First-principles data

formula; space group; case; theory; remark; cell volume per atom [Å³ per atom]; experiment
MoReS4; No. 187; at 2 GPa; optB88-vdW; -; 17.6; -
RuNiGe2; No. 4; at 12 GPa; GGA-PBE; -; 13.0; -
K2La2V3O10; No. 139; -; GGA-PBE; -; 12.9; -
10H-zinc monosulfide; No. 186; +1% biaxial strain in the (10-10) plane; SevenNet-0 (machine-learned potential); -; 20.5; unstrained ZnS (10-layer polytype, P63mc): volume = 19.76 Å³/atom (diffraction)
quartz-type germanium(IV) oxide; -; at 1.5 GPa; rigid-ion Morse (force field); -; 15.2; GeO2 (P3221) at ambient pressure: volume = 13.53 Å³/atom (diffraction)
InGa3O6; No. 8; at 6 GPa; GGA-PBEsol; doubtful; 10.6; -
Al2TeS; Fmmm; at 3 GPa; GGA-PBEsol; -; 21.6; -
PtNi7Si8; No. 8; -1.5% uniaxial strain along [010]; MACE-MPA-0 (machine-learned potential); -; 12.5; -